Crystal	Symmetry	System	experimental value	Theory	Remark	Volume [Å^3/atom]
HfTa2VC3	R3m	-2% biaxial strain in the (0001) plane	-	PBEsol	-	11.7
trigonal ordered In0.5Al0.5BP2	No. 156	biaxially strained by -3% in the (0001) plane	-	r²SCAN	-	16.2
cubic Ag3O4P	-	+0.8% [001] uniaxial strain	unstrained Ag3O4P (P-43n): volume = 13.68 Å³/atom (diffraction)	HSE06	-	13.9
monoclinic C6H14Cl4CoP2	No. 14	-	-	r2SCAN+rVV10	-	11.3
rhombohedral Co3Nb2NiSi6	No. 160	-	-	r²SCAN	-	13.8
Nb3Co4Ge2Si2	Immm	-	-	r²SCAN	-	13.3
Li3NbO4	P2/c	-	Li3NbO4 (C2/m): volume = 9.39 Å³/atom (20 K, diffraction)	r²SCAN	-	9.2
monoclinic MgPbSe6Sn4	No. 12	-	-	r²SCAN	-	26.9
tetragonal O4Pb2Ti	No. 139	under 12 GPa pressure	-	SevenNet-l3i5 (machine-learned potential)	-	13.4
orthorhombic Cu3MoNi3Ru	No. 25	-	-	PBEsol	-	11.8
Hf4MnGa	P4/mcc	-	-	r²SCAN	-	19.3
rhombohedral Mo3NiZr2	No. 166	-	-	r2SCAN+rVV10	-	17.0
Bi2O2Te	I4/mmm	-	-	SevenNet-0 (machine-learned potential)	-	20.8
trigonal B2C8N8Zn	No. 164	-	-	rev-vdW-DF2	-	15.1
monoclinic Al4AsNP2	No. 6	-	-	PBEsol	-	17.9
monoclinic BeHgSe5Zn3	No. 5	C2 configuration, 50% heteroatomic pairs	-	PBEsol	doubtful: it relaxed to a cell whose proportions differ from the given one's by over 8%	22.4
hexagonal Au2Pb3	No. 194	biaxially strained by +0.5% in the (0001) plane	-	r²SCAN	-	27.1
monoclinic NiTa5	No. 12	-	-	EAM (force field)	-	16.7
orthorhombic ReS6Se2Ta3	No. 44	biaxially strained by +1.5% in the (010) plane	-	r2SCAN+D3(BJ)	-	20.0
trigonal BiCl6CoRb	No. 149	spin-paired calculation	-	r²SCAN	-	30.6
ZnNiPd6	P4/mmm	-	-	MACE-MPA-0 (machine-learned potential)	-	14.7
hexagonal Fe2Pu	No. 194	-	-	r²SCAN	doubtful: the cells may be in different spin or electronic states, so their differences needn't come from the stated change	13.0
Ca3V2O8	C2/m	-1.5% uniaxial strain along [010]	-	PET-OMat-S (machine-learned potential)	-	13.6
C5H7F2N5	Pnma	-	-	SevenNet-0+D3(BJ) (machine-learned potential)	-	8.9